Simulation summary

Within r²SCAN, tetragonal C2 Si1 Zr1 (P-4m2) is found to have a computed band gap of 0.00 eV.

Within rev-vdW-DF2, monoclinic C2 Hg1 N2 Se2 (C2/m) (cell parameters taken from C2HgN2S2) is found to have a hole mass (harmonic mean over directions) of 0.805 m_e.

rock-salt InP (Fm-3m) (-1.5% biaxial strain in the (001) plane) was studied in GGA-PBEsol, where its volume equals 19.9 Å³/atom. In the lab, unstrained InP (F-43m) shows a volume of 25.27 Å³/atom (diffraction).

Within HSE06+D3, Xe (Fm-3m) is found to have an energy relative to the hcp structure of -0.02 meV/atom.

Within B3LYP, trigonal Cd5 Pb1 Se4 Te2 (P3m1) is found to have a computed smallest direct gap of 1.374 eV.

Within LDA+U, Ag2UO4 (Cmmm) is found to have a lowest optical phonon at the zone centre (negative if imaginary) of -42.73 cm⁻¹.

tetragonal As1 Au2 P1 S8 (P-4) was studied in vdW-DF-cx, where its electron effective mass equals 1.25 m_e.

Within SOGGA, Li2RaGeSe4 (I-42m) is found to have a volume of 25.6 Å³/atom.